Q: What does OFR2 give for inverse Heusler Fe2CoSi (F-43m)?
A: The E_form is -0.37 eV atom⁻¹.

Q: What does vdW-DF-cx give for Pd2In3 (P-3m1)?
A: The cell parameter a is 4.530 Å and the unit cell dimension c is 5.550 Å.
In the lab, Pd2In3 (P-3m1) shows a = 4.535, c = 5.512 Å (D5_13).

Task: estimate the vdW-DF2 result for GdScS3 (Pnma).
Answer: calculated E_g 0.97 eV
Measurements on it find a band gap of 2.1 eV (optical band gap).

Task: estimate the PBE0 result for rock-salt CeN.
Answer: calculated E_g 0.00 eV
In experiments on it, the band gap is 0 eV (a metal, no gap).

Task: estimate the HSE06 result for wurtzite BeO.
Answer: total (electronic + ionic) dielectric constant 6.9
In the lab, it shows a static permittivity of 6.8 (ceramic).

Task: estimate the vdW-DF3-opt2 result for Tl2Hg3Te4 (C2/c).
Answer: calculated E_g 0.45 eV
In experiments on Tl2Hg3Te4 (C2/c), the optical gap is 0.9 eV (at an unstated temperature).

Task: estimate the vdW-DF2 result for KB6 (Pm-3m).
Answer: E_form -0.16 eV atom⁻¹

Task: estimate the BEEF-vdW result for 312 MAX phase Ti3GeC2.
Answer: volume per atom 12.4 Å3/atom

Q: What does RPBE give for cubic spinel ZnGa2O4?
A: The calculated lowest direct bandgap is 2.41 eV.

Task: estimate the r2SCAN+D4 result for Sn4As3 (R-3m) (remark: without LO-TO splitting).
Answer: highest phonon wavenumber at q = 0 (without LO–TO splitting) 173 cm⁻¹
When Sn4As3 (R3m) is measured, the highest zone-centre phonon is 178 cm⁻¹ (single crystal, polarized Raman).

Task: estimate the r2SCAN0 result for Ca3Cr2Si3O12 garnet (remark: in its own antiferromagnetic order).
Answer: net spin moment 0.00 μB per atom

Task: estimate the B3LYP result for Na3MoO4Cl (P4/nmm).
Answer: calculated E_g 6.23 eV

Task: estimate the BLYP result for tongbaite (Cr3C2).
Answer: volume per atom 9.1 Å3/atom
In the lab, it shows a volume of 9.02 Å³/atom (diffraction).

Q: What does AM05 give for ThSi (Pnma)?
A: The volume per atom is 23.4 Å3/atom.
When it is measured, the volume is 24.08 Å³/atom (diffraction).

Task: estimate the r2SCAN0 result for AlB2-type ThSi2.
Answer: volume per atom 20.2 Å3/atom
When ThSi2 (P6/mmm) is measured, the volume is 19.35 Å³/atom (diffraction).

Task: estimate the r2SCAN-L result for Cs2Hg3S4 (Ibam).
Answer: E_form -0.69 eV atom⁻¹

Q: What does r2SCAN+D3 give for Sr2Nb2O7 (Cmc21) (remark: of the electrons alone, at long wavelengths)?
A: The optical refractive index is 2.09 and the birefringence is 0.127.
When it is measured, the refractive index is 2.16 (at 589 nm, middle principal value).

Task: estimate the r2SCANh result for h-YInO3.
Answer: volume per atom 13.9 Å3/atom
In experiments on it, the volume is 13.86 Å³/atom (diffraction).

Task: estimate the HISS result for monoclinic HfO2 (P21/c) (on the r2SCAN structure).
Answer: calculated lowest direct bandgap 6.59 eV
Measurements on it find a smallest direct gap of 5.61 eV (monoclinic, powder, 300 K, diffuse reflectance).

Task: estimate the SCAN result for jalpaite Ag3CuS2.
Answer: cell parameter a 8.531 Å and unit cell dimension c 11.971 Å
As measured, Ag3CuS2 (I41/amd) has a = 8.648, c = 11.788 Å (tetragonal jalpaite, powder, 300 K, diffraction).

Task: estimate the MS2 result for hcp Zr.
Answer: c33 175 GPa, c44 34.9 GPa and c66 48.5 GPa
In experiments on it, the C33 is 165 GPa (hcp, single crystal), the C44 is 32 GPa (hexagonal, single crystal, 293 K) and the C66 is 43.2 GPa (α, single crystal, 73 K).

Q: What does HSE06 give for K2AgIn3Se6 (C2/c)?
A: The calculated E_g is 2.06 eV.

Task: estimate the HSE06, corrected for spin-orbit coupling result for Tl2Te3 (Cc).
Answer: E_form -0.14 eV atom⁻¹
Experiment gives Tl2Te3 (C2/c) a formation enthalpy of -90.2 kJ/mol, or -0.187 eV per atom (at 298 K, by electromotive force measurements).

Q: What does PBE+D3 give for Sr2InNbO6 (P21/c)?
A: The total (electronic + ionic) dielectric constant is 26.6.
Experimentally, Sr2InNbO6 (phase not stated) has a static permittivity of 26 (ceramic, microwave frequency).